In the lab, AlPd2Sr2 (Fdd2) shows a volume of 24.52 Å³/atom (293 K, diffraction). At the DFT-r2SCAN level, orthorhombic AlPd₂Sr₂ (Fdd2) shows a volume of 24.7 Å³/atom. At the HISS+SOC level, TaPt2Ni (Pmmn) shows a density of states within about 0.2 eV of the Fermi level of 0.316 states/eV per atom. According to B1WC, hexagonal NaKRb₄Sb₂ (P6̄m2) has a calculated smallest direct gap of 0.901 eV. According to DFT (LDA), RuFe2AlC (P4/mmm) (spins parallel) has a density of states within about 0.4 eV of the Fermi level of 0.964 states/eV per atom, a spin polarisation near the Fermi level of -32.74 % and a largest spin moment on one atom of 0.633 μB.